alpha-Al, +1.5% biaxial strain in the (001) plane, other dimensions held / GGA-PBE / density of states within about 0.2 eV of the Fermi energy: 0.392 states/eV per atom / average band velocity magnitude at EF: 14.97 10⁵ m/s / directionally averaged bare plasma frequency: 12.52 eV / in-plane Drude plasma frequency: 12.58 eV / c-axis unscreened plasma energy: 12.38 eV / direction-averaged ρλ: 4.949 10⁻¹⁶ Ω m² [experiment: unstrained Al (Fm-3m): plasma energy = 14.76 eV (Drude fit to measurements, epsilon infinity taken as 1), plasma energy = 14.76 eV (Drude parameter), product of resistivity and mean free path = 7.6 10⁻¹⁶ Ω m² (single crystal, by Fuchs' model, residual resistivity against thickness)]
B2 RuZr / RPBE / density of states within about 0.2 eV of the Fermi energy: 0.317 states/eV per atom / average band velocity magnitude at EF: 6.403 10⁵ m/s / directionally averaged bare plasma frequency: 4.533 eV / direction-averaged ρλ: 17.99 10⁻¹⁶ Ω m²
hcp Mg (space group P63/mmc), at 0.5 GPa / DFT-LDA (remark: doubtful) / density of states within about 0.2 eV of the Fermi energy: 0.352 states/eV per atom
BaFe2P2 (space group I4/mmm) / GGA-PBEsol / density of states within about 0.2 eV of the Fermi energy: 0.507 states/eV per atom / arithmetic mean of the Voigt and Reuss shear moduli: 62.58 GPa / E_VRH: 155.2 GPa / c11: 207.4 GPa / c12: 68.66 GPa / c13: 64.86 GPa